First-principles data

formula  symmetry  theory  remark  E_form [eV/atom]  experiment
cubic InGaO3  #221  revTPSS  -  -1.18  -
rhombohedral PbSnPAs  #160  MACE-MPA-0+D3(BJ) (machine-learned potential)  -  0.10  -
orthorhombic Hg2ZnTe3  #44  DFT-PBE  doubtful: it includes the strain energy of another functional's geometry  -0.24  -
TiTaNb2N4  P3m1  rev-vdW-DF2  doubtful: it includes the strain energy of another functional's geometry  -1.42  -
orthorhombic ThAl  #63  DFT-r2SCAN  -  -0.37  -
rhombohedral InGaAsSb  #160  DFT-PBE  -  -0.21  -
tetragonal HgZn  #123  PET-MAD-S 1.6 (machine-learned potential)  -  0.16  -
WMoN2  Pnnm  PET-OMat-S (machine-learned potential)  -  -0.38  -
trigonal B2Al4N3Sb3  #156  PET-MAD-S 1.6 (machine-learned potential)  doubtful: it includes the strain energy of another functional's geometry  -0.05  -
Dy7Mn4HgGe12  P4/m  DFT-PBE  -  -0.56  -
rhombohedral Zn5Sn  #155  DFT (LDA)  -  0.20  -
Ta4CN  P31m  PET-MAD-S 1.6 (machine-learned potential)  -  -0.88  -
LiBiHf2O6  P4/mmm  revPBE  doubtful: it includes the strain energy of another functional's geometry  -2.51  -
CrAu7  Fm-3m  optB88-vdW  doubtful: it includes the strain energy of another functional's geometry  0.07  -
LuAuPF  R3m  DFT-PBE  -  -1.60  -
cubic PbHfO3  Pm-3m  DFT-PBEsol  -  -2.63  -
tetragonal Sr2HfTiO6  #123  vdW-DF-cx  doubtful: it includes the strain energy of another functional's geometry  -3.64  -
orthorhombic Cd2Nb  #70  DFT-PBEsol  -  0.39  -
trigonal Ca6O4SeS  #164  DFT-PBEsol  -  -2.61  -
trigonal SnGe2Te3  #164  PET-MAD-S 1.6 (machine-learned potential)  -  -0.10  -
monoclinic WMo2GeSi5  #8  DFT (LDA)  doubtful: it includes the strain energy of another functional's geometry  -0.46  -
orthorhombic MgCo4Ni2Si6  #65  DFT-PBE  -  -0.45  -
cubic AgMo3  #221  r²SCAN+rVV10  -  0.44  -
trigonal HfZrSnTe6  #156  PBE+D3(BJ)  -  -0.59  -
trigonal Sn2ZrS5Se  #156  PET-MAD-S 1.6 (machine-learned potential)  doubtful: it includes the strain energy of another functional's geometry  -0.92  -
AgGaO2  P3m1  MACE-MPA-0 (machine-learned potential)  -  -1.08  -
tetragonal TaW2Mo2  #139  DFT-r2SCAN  doubtful: it includes the strain energy of another functional's geometry  -0.07  -
orthorhombic HgSO4  #31  SevenNet-l3i5 (machine-learned potential)  -  -1.01  formation enthalpy = -707.4 kJ/mol (powder, standard thermochemical table)
Pb2LaNbO6  Pmm2  DFT-PBE  doubtful: it includes the strain energy of another functional's geometry  -2.16  -
monoclinic MoWGe2  #4  DFT-r2SCAN  -  0.04  -
orthorhombic ScB7N8  #44  MACE-MPA-0 (machine-learned potential)  doubtful: it includes the strain energy of another functional's geometry  -0.80  -
orthorhombic FeCoNi2  #25  DFT-PBEsol  -  -0.06  -